Calculations on rhombohedral AlPtSr2 (space group R3m, rhombohedral) with DFT-HSE06 yield a calculated bandgap energy of 0.0 eV.
With DFT (LDA), we obtain for monoclinic Cd6S3SeTe2 (space group C2/m, monoclinic) a calculated bandgap energy of 0.0 eV.
Calculations on orthorhombic Mg4NiRh (space group Cmmm, orthorhombic) ((010) biaxial strain, ε∥ = -3%, ε⊥ = 0) with DFT-HSE06 yield a calculated bandgap energy of 0.0 eV.
Calculations on scheelite-type CaMoO4 ((110) biaxial strain, ε∥ = +1%, ε⊥ = 0) with DFT-HSE06 yield a calculated bandgap energy of 5.1 eV. In experiments on unstrained CaMoO4 (tetragonal scheelite, I41/a), the band gap is 3.79 eV (powder, UV-vis diffuse reflectance).
With DFT-PBEsol, we obtain for B19 WIr (space group Pmma) (-0.75% biaxial strain in the (010) plane) a calculated bandgap energy of 0.0 eV.
Calculations on Ba2CdO3 (space group Immm) with DFT-HSE06 yield a calculated bandgap energy of 2.9 eV.
With HISS, we obtain for Mg2CdZn2O5 (space group I-4m2) a calculated bandgap energy of 3.6 eV.
Calculations on trigonal Ba2Bi2Sr (space group P-3m1, trigonal) with DD-RSH-CAM yield a calculated bandgap energy of 0.6 eV.
With LDA (VWN), we obtain for orthorhombic CuPtY2 (space group Amm2, orthorhombic) (lattice fixed to that of La2PtCu) a calculated bandgap energy of 0.0 eV.
Calculations on orthorhombic Al3InP3Sb (space group Pmm2, orthorhombic) (-1.5% equibiaxial strain in (001)) with DFT-HSE06 yield a calculated bandgap energy of 1.4 eV.
With GLLB-SC, we obtain for rock-salt MgTe (+0.5% equibiaxial strain in (001)) a calculated bandgap energy of 1.7 eV. When unstrained MgTe (zincblende, F-43m) is measured, the band gap is 3.4 eV (direct, low temperature).
Calculations on Ba2WO5 (space group Pnma) (+1.2% uniaxial strain along [100]) with DFT-HSE06 yield a calculated bandgap energy of 4.3 eV. Experiment gives unstrained Ba2WO5 (Pnma) a band gap of 3.9 eV (powder, UV-vis diffuse reflectance).
Calculations on CdZnTe2 (space group R3m) (+4.5% shear strain between [1-100] and [0001]) with DFT (LDA) yield a calculated bandgap energy of 0.5 eV.
With DSH, we obtain for tetragonal Al2S4Sr (space group I422, tetragonal) (+0.8% equibiaxial strain in (110)) a calculated bandgap energy of 5.9 eV.
With DFT-HSE06, we obtain for monoclinic Cs2PbSb2Sn (space group Pm, monoclinic) a calculated bandgap energy of 0.6 eV.
Calculations on rhombohedral As2B4PSb (space group R3m, rhombohedral) (+1% equibiaxial strain in (11-20)) with r2SCANh yield a calculated bandgap energy of 1.1 eV.
With DFT-HSE06, we obtain for tetragonal Ca2NSbSr (space group P4/mmm, tetragonal) a calculated bandgap energy of 1.0 eV.
With DFT-HSE06, we obtain for monoclinic F6LiV (space group C2/m, monoclinic) (+1.2% [001] uniaxial strain) a calculated bandgap energy of 4.9 eV.
With DFT-HSE06, we obtain for InGa2P3 (space group I-4m2) (-3% biaxial strain in the (001) plane) a calculated bandgap energy of 2.0 eV.
With r2SCAN+D3(BJ), we obtain for orthorhombic Nb6TiZr2 (space group Fmmm, orthorhombic) (under 3 GPa pressure) a calculated bandgap energy of 0.0 eV.
Calculations on CsCl-type InRh (-0.8% equibiaxial strain in (110)) with DFT-HSE06 yield a calculated bandgap energy of 0.0 eV.
Calculations on monoclinic AcK2LaTe4 (space group P2/m, monoclinic) with DD-r2SCANH yield a calculated bandgap energy of 3.0 eV.
With DFT-r2SCAN, we obtain for GaAl2B2As5 (space group R3m) (on the lattice of InAl2B2As5) a calculated bandgap energy of 0.5 eV.
Calculations on BaAg2SiS4 (space group I222) with DFT-HSE06 (remark: doubtful) yield a calculated bandgap energy of 2.0 eV. In experiments on BaAg2SiS4 (I-42m), the band gap is 2.32 eV (powder, diffuse reflectance).